formula	space group	theory	remark	average volume per atom [Å^3/atom]	lab value
LaAu2GaSn	P4/nmm, No. 129	MACE-MPA-0 (machine-learned potential)	-	23.2	-
CrCo5Ga4	P4/mmm, No. 123	PBEsol	-	11.4	-
Zn2SiGeP3Sb	P1	HSE06	-	21.5	-
germanium carbide (GeC)	P-6m2, No. 187	r²SCAN	-	12.1	-
TaPd3	Pmmn, No. 59	PET-OMat-S (machine-learned potential)	-	15.5	TaPd3 (I4/mmm): volume 15.01 Å³/atom (diffraction)
Mn3Ir2Se8	C2/m, No. 12	HISS	not the ground state	22.6	-
BaScCuTe2Se	Cmc21, No. 36	MACE-MPA-0 (machine-learned potential)	-	28.5	-
VCo4Ga3	I4/mmm	PBEsol	-	11.5	-
Ca2Pd2Al4SiGe	Amm2	PET-MAD-S 1.6 (machine-learned potential)	-	18.8	-
Y3ScO6	R-3, No. 148	LAK	-	14.5	-
MoIrAl	Imma, No. 74	PBEsol	-	14.5	-
Zr3Pt4Si4	Immm	HSE06	-	16.1	-
TiVRuSn	F-43m, No. 216	PBEsol	-	15.5	-
Zr2SOH2Br2	Pm, No. 6	HSE06+D3	-	17.3	-
Rb2TeSe2	Cmc21, No. 36	r²SCAN	-	35.9	-
MnSeTe	P3m1, No. 156	rVV10	-	24.0	-
Sc2HfPd3Ge3	Amm2, No. 38	PET-OMat-S (machine-learned potential)	-	17.4	-
Zr8Zn3CdO2	P1	HSE06	-	18.1	-
Mg8Au2Cu4AlGa	P2/m, No. 10	HISS	-	17.0	-
PbZnSe2	P63mc, No. 186	rev-vdW-DF2	-	27.4	-
Co2Rh3PtNi2	Cm	r²SCAN	-	12.7	-
PdSeS	P213, No. 198	PBEsol	-	18.1	-
Sc2Zr2Se5S	Pm	SevenNet-0 (machine-learned potential)	-	24.4	-
CdHfTiO5	Cmc21, No. 36	PBEsol	-	13.3	-
LaVNiP2	I-4m2, No. 119	PET-OMat-S (machine-learned potential)	-	17.3	-
RhO2	Pa-3	PBEsol	-	9.3	-
HfZr4Al	Amm2	PET-OMAD-S (machine-learned potential)	-	21.1	-
CuAg3Cd2I8	C2, No. 5	GFN1-xTB (tight binding)	-	36.6	-
rubidium hexafluoroscandate (Rb3ScF6)	Fm-3m, No. 225	SevenNet-0 (machine-learned potential)	-	20.7	-
YLu2Au5	Amm2, No. 38	PBEsol	-	20.8	-
Li3Hg2In3Se3S5	P1	SevenNet-0 (machine-learned potential)	-	25.6	-
ScAgAs2	P4/nmm, No. 129	PBEsol	-	18.0	-